Compound & Space group & Case & Theory & Theoretical band gap [eV] & experiment \\
\hline
Y$_5$Rh$_2$O$_{12}$ & C2/m, No. 12 & at 4 GPa & PBEsol+DMFT & 0.00 & - \\
In2AlAs3 & I4/mmm & on the lattice of In2GaAs3 & LDA & 0.00 & - \\
Hg$_2$GeS$_4$ & I$\bar{4}$2m, No. 121 & - & SCAN0 & 2.83 & - \\
IrIn2 & Fm-3m & on the lattice of IrPb2 & GGA-PBEsol & 0.00 & - \\
C$_2$H$_4$N$_2$S$_2$ & P2$_1$/c, No. 14 & at 2 GPa & GW (G0W0 from r2SCAN) & 3.93 & - \\
Pt3Cu2 & R-3m & at 10 GPa & GGA-PBEsol & 0.00 & - \\
wurtzite CdTe & - & - & DSH & 1.70 & CdTe (P63mc): band gap = 1.47 eV (film, UV-Vis absorption) \\
Nb$_5$B$_6$ & Cmmm, No. 65 & -1% biaxial strain in the (001) plane & GGA-PBEsol & 0.00 & - \\
Ir7Pd2 & P-31m & on the lattice of Ir7Ni2 & r²SCAN & 0.00 & - \\
AlSiTe$_3$ & C2/m, No. 12 & on the lattice of InSiTe3 & evGW0@PBEsol & 1.76 & - \\
Rb3TaSeTe3 & R3m & - & HSE06 & 2.22 & - \\
AlSCl & P2$_1$/m, No. 11 & - & HSE06+D3(BJ) & 4.94 & - \\
Sr$_2$PdPtAu$_2$Al$_4$ & Amm2, No. 38 & - & r²SCAN & 0.00 & - \\
CsRbBr2Cl4 & R-3m & - & r2SCAN+rVV10 & 2.59 & - \\
TiVN$_2$ & R$\bar{3}$m, No. 166 & -1.2% uniaxial strain along [11-20] & GGA-PBEsol & 0.00 & - \\
TaWSi2 & R-3m & - & rVV10 & 0.00 & - \\
ordered GaSe$_{0.5}$S$_{0.5}$ & Cm, No. 8 & - & HSE06+D3 & 2.07 & - \\
Pd8Te & I4/mmm & - & HSE06 & 0.00 & - \\
zircon-type ScVO$_4$ & - & -1.5% biaxial strain in the (110) plane & HSE06 & 4.29 & unstrained ScVO4 (I41/amd): optical gap = 3.49 eV (77 K, lowest band of the luminescence excitation spectrum) \\
Ge$_7$S$_2$SeTe$_4$ & R3m, No. 160 & +1.6% biaxial strain in the (0001) plane & HSE06 & 0.67 & - \\
Sr$_2$WO$_4$ & I4/mmm, No. 139 & +1% biaxial strain in the (100) plane & GGA-PBEsol & 0.00 & - \\
GaBN$_2$ & P$\bar{6}$m2, No. 187 & at 3 GPa & LDA & 0.85 & - \\
ordered ScMn$_2$Si$_{0.5}$Ge$_{0.5}$C & Amm2, No. 38 & +6.75% shear strain between [100] and [001] & PBEsol+DMFT & 0.00 & - \\
C5H5ClIAs & P21/m & under 3 GPa pressure & PBEsol+D3(BJ) & 1.90 & - \\
ordered Ga$_{1.5}$Al$_{0.5}$O$_3$ & Cmc2$_1$, No. 36 & - & M06-SX & 4.39 & Ga1.5Al0.5O3 (alloy, monoclinic beta, C2/m): band gap = 5.15 eV (film, XPS energy loss onset) \\
Cs$_2$GeI$_4$ & I4/mmm, No. 139 & - & GW (G0W0 from HSE06) & 1.76 & - \\
chalcopyrite CuAlS$_2$ & - & -1% biaxial strain in the (110) plane & mTASK & 2.87 & unstrained CuAlS2 (I-42d): band gap = 3.45 eV \\
BeHgZn2Se4 & No. 160 & uniaxial [0001] strain of +3% & GGA-PBEsol & 0.16 & - \\
hexagonal ZnTe & P6$_3$mc, No. 186 & - & HSE06 & 2.18 & ZnTe (P63mc): band gap = 2.3 eV (nanostructure, micro-photoluminescence of single nanowires at room temperature) \\
ZrTe2 & R-3m & - & LDA+SOC & 0.00 & - \\
CsZnInCl$_6$ & P312, No. 149 & - & HSE06 & 5.25 & - \\
C$_8$H$_{14}$O$_4$ & P1, No. 1 & +1% biaxial strain in the (010) plane & r2SCAN0 & 7.87 & - \\